First-principles data

Formula & Symmetry & Case & Functional & Volume per atom [Å^3/atom] & experiment \\
\hline
tetragonal LaSb2O4I & P4/mmm & - & PBEsol & 17.9 & - \\
cubic MgY3N & Pm-3m & - & PBEsol & 22.4 & - \\
trigonal YAlN2 & P3m1 & - & vdW-DF2 & 15.3 & - \\
hexagonal AgAuAl2O4 & P-6m2 & +3% uniaxial strain along [0001] & r²SCAN & 11.3 & - \\
vacancy-ordered double perovskite Rb2PtCl6 & - & - & HSE06 & 29.0 & volume 26.81 Å³/atom (diffraction) \\
monoclinic Li2Ga2S3Se & C2 & - & PBEsol & 20.5 & - \\
orthorhombic VCr3B2 & Fmm2 & -0.8% uniaxial strain along [001] & r2SCAN+rVV10 & 9.4 & - \\
trigonal CaMg2S3 & P-3m1 & - & OFR2 & 18.8 & - \\
cubic Y2AgSi & Fm-3m & - & WC & 21.9 & - \\
Cs2ZrF6 & P-3m1 & - & revPBE0+SOC & 22.1 & volume 19.81 Å³/atom (diffraction) \\
KMgBi & P4/nmm & - & HSE06 & 33.8 & - \\
A15 Nb3Au & - & - & LDA & 16.9 & volume 17.66 Å³/atom (diffraction) \\
ZnGa2SiP4 & I-42m & - & MACE-MPA-0+D3(BJ) (machine-learned potential) & 19.6 & - \\
AcAgOSe & P4/nmm & +1% biaxial strain in the (110) plane & MACE-MPA-0+D3(BJ) (machine-learned potential) & 20.2 & - \\
CoNi3Mn2 & P3m1 & - & MACE-MPA-0 (machine-learned potential) & 11.1 & - \\
tetragonal Sr4Cd4SiGe3 & I4mm & - & SevenNet-0 (machine-learned potential) & 26.8 & - \\